Calculated properties

Cs4Ge(P2Se6)2 [Pca21], on the r2SCAN+rVV10 structure
functional: CAM-B3LYP
theoretical band gap: 4.70 eV
measured: Cs4Ge(P2Se6)2 (orthorhombic): band gap 2.0 eV

chalcopyrite silver selenogallate [I-42d, No. 122]
functional: HSEsol
mean atomic volume: 24.1 A^3/atom
measured: volume 24.42 Å³/atom (diffraction)

Ba2SmInSe5 [Cmc2_1, No. 36]
functional: r2SCAN+D4
unit-cell parameter a: 4.308 Å
b-axis length: 19.004 Å
unit cell dimension c: 13.372 Å
measured: a = 4.287, b = 18.805, c = 13.25 Å (153 K, diffraction, on the paper's own axes)

aluminium
functional: B3LYP
mean atomic volume: 16.8 A^3/atom
measured: volume 16.41 Å³/atom (diffraction)

D03 Fe3Ga
functional: optB86b-vdW
m_spin(Fe): 2.42 μB
measured: ordered moment 2.18 μB (for Fe, 298 K, site D)

spinel manganous ferrite
functional: B3LYP
mean atomic volume: 11.2 A^3/atom
measured: volume 10.96 Å³/atom (diffraction)

zircon-type ytterbium vanadate
functional: optB86b-vdW
net magnetization: 0.17 μ_B/atom

B2 YRh [Pm-3m, No. 221]
functional: vdW-DF3-opt2
E_form: -0.86 eV/atom
measured: formation enthalpy -152.2 kJ/mol (powder, direct synthesis calorimetry at 1473 K)

hP12-tungsten diboride [P6_3/mmc, No. 194]
functional: rev-vdW-DF2
E_form: -0.33 eV/atom

CuMnO2 [C2/m]
functional: DFT (PBE)
C33: 330 GPa
C44: 29.8 GPa
C66: 36.8 GPa

CrSb2 [Pnnm]
functional: hybrid DFT (HSE06)
remark: in its own antiferromagnetic order
net magnetization: 0.00 μ_B/atom
measured: CrSb2 (I4/mcm): saturation moment per atom 0.4 μB (saturation moment)

disilicon dinitride oxide [Cmc2_1, No. 36]
functional: r2SCAN+rVV10
theoretical band gap: 5.58 eV

Tl2TeI6 [P2_1/c, No. 14]
functional: rVV10
mean atomic volume: 41.0 A^3/atom
measured: volume 40.12 Å³/atom (diffraction)

elemental silicon
functional: vdW-DF2
longitudinal sound speed: 8.62 km/s
shear wave velocity: 5.39 km/s
Debye characteristic temperature: 636 K
measured: longitudinal speed of sound 8600 m/s, transverse speed of sound 5.39 km/s (single crystal), Debye temperature 647 K (calorimetric, low-temperature limit, T to 0 K)

BaB6 [Pm-3m]
functional: r2SCANh
theoretical band gap: 0.46 eV

AgAuTe4 [P2/c]
functional: vdW-DF2
E_form: -0.07 eV/atom